We ran PBE on hollandite KIr4O8 (space group I4/m) (ε_[001] = -1%, uniaxial) and found that its lattice constant a is 10.12 Å, its lattice constant c is 3.181 Å, its density is 9.548 g/cm³, its mean distance to the nearest neighbour is 2.079 Å, its shortest distance from Ir to its first shell of neighbours is 1.972 Å and its longest distance from Ir to its first shell of neighbours is 2.077 Å. In the lab, unstrained KIr4O8 (I4/m) shows a = 10.049, c = 3.15 Å (110 K, diffraction).

We ran rev-vdW-DF2 on WReTe4 (space group P-6m2) (at 3 GPa) and found that its lattice constant a is 3.522 Å, its lattice constant c is 13.36 Å, its density is 10.19 g/cm³, its mean distance to the nearest neighbour is 2.707 Å, its shortest distance from W to its first shell of neighbours is 2.728 Å and its longest distance from W to its first shell of neighbours is 2.728 Å.

We ran PBE+U on TmFeO3 (space group Cc) and found that its lattice constant a is 10.48 Å, its lattice constant b is 6.051 Å, its lattice constant c is 11.76 Å and its β of the conventional cell is 90.10 °.

When InSc3O6 (space group R3) (-2% biaxial strain in the (0001) plane) is calculated with PBE, the lattice constant a is 5.309 Å, the lattice constant c is 14.78 Å, the density is 4.772 g/cm³, the mean distance to the nearest neighbour is 2.064 Å, the shortest distance from Sc to its first shell of neighbours is 2.050 Å and the longest distance from Sc to its first shell of neighbours is 2.210 Å.

We ran PBE+D3(BJ) on TaWSe4 (space group P-6m2) and found that its lattice constant a is 3.353 Å, its lattice constant c is 12.70 Å, its density is 9.143 g/cm³ and its mean distance to the nearest neighbour is 2.565 Å. As measured, W0.50Ta0.50Se2 (alloy, CdCl2 type, R-3m) has a density of 8.999 g/cm³ (powder, X-ray density).

When Ru2IrCo (space group P3m1) is calculated with PBE, the lattice constant a is 2.705 Å, the lattice constant c is 25.34 Å, the density is 14.06 g/cm³, the mean distance to the nearest neighbour is 2.601 Å, the shortest distance from Ru to its first shell of neighbours is 2.562 Å and the longest distance from Ru to its first shell of neighbours is 2.712 Å.

We ran LDA on cubic lanthanum aluminate (under an applied pressure of 12 GPa) and found that its lattice constant a is 3.685 Å, its density is 7.100 g/cm³, its mean distance to the nearest neighbour is 1.995 Å, its shortest distance from La to its first shell of neighbours is 2.605 Å, its longest distance from La to its first shell of neighbours is 2.605 Å and its change in volume is -4.720 %. Experiment gives LaAlO3 (E2_1 (perovskite type), Pm-3m) at ambient pressure a = 3.79 Å (listed as cubic, diffraction). Experiment gives LaAlO3 (rhombohedral perovskite, R-3c) at ambient pressure a density of 6.51 g/cm³.

When yttrium tantalate (YTaO4) (space group P21/c) is calculated with r2SCAN, the lattice constant a is 5.853 Å, the lattice constant b is 4.961 Å, the lattice constant c is 5.776 Å, the density is 7.041 g/cm³, the mean distance to the nearest neighbour is 2.014 Å and the β of the conventional cell is 110.1 °. Measurements on YTaO4 (phase not stated) find a density of 7.5 g/cm³ (Nb-activated phosphor).

When hafnium tetrachloride (HfCl4) (space group P2/c) (+0.75% biaxial strain parallel to (001)) is calculated with PBE+D3(BJ), the lattice constant a is 6.354 Å, the lattice constant b is 7.443 Å, the lattice constant c is 6.168 Å, the density is 3.856 g/cm³, the mean distance to the nearest neighbour is 2.376 Å and the shortest distance from Cl to its first shell of neighbours is 2.308 Å. Experiment gives HfCl4 (P2/c) a = 6.327, b = 7.377, c = 6.2 Å (diffraction, on the paper's own axes). Experiment gives unstrained HfCl4 (P2/c) a density of 3.9 g/cm³.

When Ti4MoAl3 (space group Cm) is calculated with r2SCAN, the lattice constant a is 9.905 Å, the lattice constant b is 9.192 Å, the lattice constant c is 2.834 Å, the density is 4.746 g/cm³, the mean distance to the nearest neighbour is 2.717 Å and the β of the conventional cell is 92.59 °.

We ran r2SCAN on TiTaNb2N4 (space group P3m1) (+3% biaxial strain parallel to (0001)) and found that its lattice constant a is 3.046 Å, its lattice constant c is 10.79 Å, its density is 9.011 g/cm³, its mean distance to the nearest neighbour is 2.206 Å, its shortest distance from N to its first shell of neighbours is 2.185 Å and its longest distance from N to its first shell of neighbours is 2.245 Å.

We ran PBE on ordered W0.5Mo0.5Co3 (space group P-6m2) and found that its lattice constant a is 5.100 Å, its lattice constant c is 4.085 Å, its density is 11.43 g/cm³ and its mean distance to the nearest neighbour is 2.496 Å.

We ran r2SCAN on Cu2ScAlO4 (space group C2/m) (-1% uniaxial strain along [010]) and found that its lattice constant a is 11.48 Å, its lattice constant b is 2.999 Å, its lattice constant c is 5.313 Å, its density is 4.830 g/cm³, its mean distance to the nearest neighbour is 1.882 Å and its shortest distance from Cu to its first shell of neighbours is 1.846 Å.

We ran PBE on Sc2Ru3Ni3C2 (space group P-4m2) (-2% biaxial strain parallel to (001)) and found that its lattice constant a is 3.893 Å, its lattice constant c is 8.127 Å, its density is 7.998 g/cm³, its mean distance to the nearest neighbour is 2.122 Å, its shortest distance from Ru to its first shell of neighbours is 1.950 Å and its longest distance from Ru to its first shell of neighbours is 2.136 Å.

We ran LDA on Ag2GaVTe4 (space group I-4) (ε_[001] = +2%, uniaxial) and found that its lattice constant a is 6.098 Å, its lattice constant c is 12.36 Å, its density is 6.118 g/cm³, its mean distance to the nearest neighbour is 2.615 Å, its shortest distance from V to its first shell of neighbours is 2.576 Å and its longest distance from V to its first shell of neighbours is 2.576 Å.

We ran PBEsol on ZrMoN2 (space group P-6m2) and found that its lattice constant a is 2.980 Å, its lattice constant c is 5.571 Å, its density is 8.337 g/cm³, its mean distance to the nearest neighbour is 2.179 Å, its shortest distance from Mo to its first shell of neighbours is 2.142 Å and its longest distance from Mo to its first shell of neighbours is 2.142 Å.